First-principles data

SG4 gives Sr$_{2}$Au$_{4}$SnGe$_{3}$ (space group P$\bar{4}$m2) a calculated band gap E$_{g}$ of 0.00 eV.

HSE06 hybrid DFT predicts that B1 uranium antimonide has a calculated band gap E$_{g}$ of 0.00 eV. In the lab, USb (Fm-3m) shows a band gap of 0 eV (NaCl type, metallic, no gap).

mBEEF gives manganese aluminum germanide(100) surface (space group Pnma) (12.4 Å thick film) a calculated band gap E$_{g}$ of 0.00 eV. In the lab, bulk MnAlGe (P4/nmm) shows a band gap of 0 eV (metallic, no gap).

HISS gives Y$_{3}$Te$_{2}$Se(110) surface (space group I4/mmm) (5.9 Å thick film) a calculated band gap E$_{g}$ of 0.00 eV.

HSE06 hybrid DFT predicts that the (001) surface of Mg5MnPt6 (space group Immm) (6.2 Å film) has a calculated band gap E$_{g}$ of 0.00 eV.

MGGAC predicts that TaRh$_{2}$(001) surface (space group Cmcm) (9.7 Å thick film) has a calculated band gap E$_{g}$ of 0.00 eV.

vdW-DF2 predicts that TaPd$_{5}$Zn$_{4}$(110) surface (space group P4/mmm) (4.0 Å thick film) has a calculated band gap E$_{g}$ of 0.00 eV.

HSE06 hybrid DFT gives Hf$_{2}$CuGe$_{2}$ (space group C2/m) a calculated band gap E$_{g}$ of 0.00 eV.

HSE06 hybrid DFT predicts that K$_{2}$TlVSe$_{4}$(100) surface (space group I$\bar{4}$2m) (7.8 Å thick film) has a calculated band gap E$_{g}$ of 2.40 eV.

DFT (PBEsol) gives Co$_{2}$Cu$_{5}$ (space group R$\bar{3}$m) a calculated band gap E$_{g}$ of 0.00 eV.

HSE12 gives NdNi2Ge2 (space group I4/mmm) a calculated band gap E$_{g}$ of 0.00 eV.

DFT-LDA gives cadmium iodide (space group P$\bar{3}$m1) a calculated band gap E$_{g}$ of 2.22 eV. When CdI2 (phase not stated) is measured, the band gap is 3.5 eV.

sX-LDA gives lithium tungstate(IV) a calculated band gap E$_{g}$ of 4.89 eV. In experiments on Li2WO4 (R-3), the optical gap is 4.1 eV (direct allowed Tauc fit, UV-Vis Kubelka-Munk Tauc plot).

HSE06 hybrid DFT gives AgZnCdTlS$_{4}$ (space group I$\bar{4}$) a calculated band gap E$_{g}$ of 1.42 eV.

HISS predicts that GaAl$_{4}$N$_{5}$(001) surface (space group Immm) (21.7 Å thick film) has a calculated band gap E$_{g}$ of 2.96 eV.

HISS predicts that Sc$_{2}$In$_{3}$N$_{5}$(11$\bar{2}$0) surface (space group R3m) (7.0 Å thick film) has a calculated band gap E$_{g}$ of 2.36 eV.

r2SCAN+SOC gives Ti$_{4}$AlSb (space group C2/m) a calculated band gap E$_{g}$ of 0.00 eV.

r2SCAN+rVV10 predicts that ZrTiN (space group C2/m) has a calculated band gap E$_{g}$ of 0.00 eV.

r2SCAN+rVV10 gives the (100) surface of Nb8Mn (space group I4/mmm) (14.5 Å film) a calculated band gap E$_{g}$ of 0.00 eV.

HSE06 hybrid DFT predicts that MgScAu$_{2}$(110) surface (space group Fm$\bar{3}$m) (7.0 Å thick film) has a calculated band gap E$_{g}$ of 0.00 eV.

HISS+SOC predicts that Sc$_{3}$Pd$_{2}$Zn$_{3}$ (space group P$\bar{6}$2m) has a calculated band gap E$_{g}$ of 0.00 eV.

HSE06 hybrid DFT predicts that CoPd$_{2}$Al$_{3}$(110) surface (space group P4/mmm) (8.2 Å thick film) has a calculated band gap E$_{g}$ of 0.00 eV.

r2SCAN+D3(BJ) predicts that La$_{6}$ZnBi$_{2}$(10$\bar{1}$0) surface (space group P$\bar{6}$2m) (22.4 Å thick film) has a calculated band gap E$_{g}$ of 0.00 eV.

HSE06 hybrid DFT predicts that the (10-10) surface of Zr3Ru2NiGa3 (space group P-62m) (18.4 Å film) has a calculated band gap E$_{g}$ of 0.00 eV.